{"formula": "triclinic PtHg7As16", "sg": "No. 2", "xc": "r2SCAN+rVV10", "shear modulus [GPa]": 13, "Young's modulus [GPa]": 36}
{"formula": "orthorhombic Bi2MoO6", "sg": "No. 64", "xc": "DFT (r2SCAN)", "calculated smallest direct band-gap energy Eg,dir [eV]": 0.62}
{"formula": "orthorhombic AgPtPS2", "sg": "No. 36", "xc": "r2SCAN+rVV10", "ΔEf [eV/atom]": -0.44}
{"formula": "tetragonal ZnBe3O4", "sg": "No. 121", "case": "hydrogen interstitial", "xc": "DFT (r2SCAN)", "E_bind (single H interstitial) [eV]": -3.56, "V(host + one H atom) − V(host) [Å3]": 3.5, "Δμ_tot of the cell upon incorporation of a single H atom [μB]": 1}
{"formula": "rhombohedral Ge5Te6", "sg": "No. 166", "xc": "DFT (r2SCAN)", "cell volume per atom [Å³/atom]": 27.8}
{"formula": "orthorhombic SrGe2O5", "sg": "No. 64", "xc": "DFT (r2SCAN)", "cell volume per atom [Å³/atom]": 11.4}
{"formula": "cubic Ba2ZnWO6", "sg": "No. 225", "xc": "G0W0 from r2SCAN, before the exciton", "calculated QP gap Eg (G₀W₀, no e–h interaction) [eV]": 4.81}
{"formula": "tetragonal ZrGaAl2", "sg": "No. 139", "xc": "DFT (r2SCAN)", "shear modulus [GPa]": 87, "Young's modulus [GPa]": 206}
{"formula": "orthorhombic Mg3CdS4(0 2 1) surface", "sg": "No. 65", "xc": "r2SCAN+rVV10", "ionization energy [eV]": 5.55}
{"formula": "tetragonal Co5Ni7", "sg": "No. 123", "case": "neutral nickel vacancy, Ni-rich conditions", "xc": "DFT (r2SCAN)", "formation enthalpy [eV]": 1.58}
{"formula": "tetragonal In2SbP", "sg": "No. 122", "xc": "r2SCAN with spin-orbit coupling", "band gap calculated with r2SCAN including spin-orbit coupling [eV]": 0.39}
{"formula": "tetragonal SrMg8Ag4", "sg": "No. 139", "xc": "DFT (r2SCAN)", "cell volume per atom [Å³/atom]": 21.5}
{"formula": "tetragonal Ca2MnF6(1 0 3) surface", "sg": "No. 139", "xc": "HSE06, as a correction to r2SCAN+U+rVV10", "HSE06-calculated ionization energy (IE) [eV]": 7.67, "HSE06 electron affinity of the most stable surface [eV]": 1.18}
{"formula": "rhombohedral NaNbO3", "sg": "No. 161", "xc": "r2SCAN+rVV10", "cell volume per atom [Å³/atom]": 11.8, "measured": "volume 11.93 Å³/atom (84 K, diffraction)"}
{"formula": "tetragonal AgAlTe2", "sg": "No. 122", "case": "ISPIN = 1", "xc": "r2SCAN+rVV10", "calculated energy band gap [eV]": 1.71, "measured": "AgAlTe2 (I-42d): band gap 2.27 eV"}
{"formula": "Sr2CuSn6", "sg": "Amm2", "xc": "DFT (r2SCAN)", "B0 [GPa]": 45}
{"formula": "Cu2NiSiO5", "sg": "C2/m", "case": "double counting: following, kelvin: 600", "xc": "r2SCAN+DMFT at 600 K, paramagnetic", "paramagnetic DMFT band gap [eV]": 3.2, "largest PM-state long-lived site magnetic moment along one axis calculated with DMFT [μB]": 1.89, "largest single-axis instantaneous local moment from dynamical mean-field theory [μB]": 1.92}
{"formula": "Zr2ZnGa3", "sg": "Cm", "xc": "DFT (r2SCAN)", "magnetization M [μ_B/atom]": 0.00}
{"formula": "rhombohedral ScZrS2", "sg": "No. 166", "case": "ISPIN = 1", "xc": "DFT (r2SCAN)", "cell volume per atom [Å³/atom]": 17.7}
{"formula": "trigonal LaSc2N3(10-12) surface", "sg": "No. 164", "xc": "DFT (r2SCAN)", "specific surface energy [J/m²]": 0.73}
{"formula": "monoclinic Cu2CdSiSeS3", "sg": "No. 8", "xc": "the study of doping limits (r2SCAN, against HSE06's band edges)", "upper limit of the Fermi level under n-type doping, measured down from the CBM [eV]": 0.96, "p-type pinning energy relative to the VBM [eV]": 0.21}
{"formula": "monoclinic Sc8As4S3", "sg": "No. 12", "xc": "DFT (r2SCAN)", "ΔEf [eV/atom]": -1.69}
{"formula": "antifluorite K2O", "sg": "No. 225", "xc": "hybrid DFT (HSE06)", "calculated energy band gap [eV]": 3.10}
{"formula": "ScCu2Si2", "sg": "I4/mmm", "case": "(103) surface", "xc": "RPBE", "remark": "on (103), next to Cu, Sc and Si", "RPBE energy of N2 fragments coadsorbed on neighboring sites [eV]": -0.15}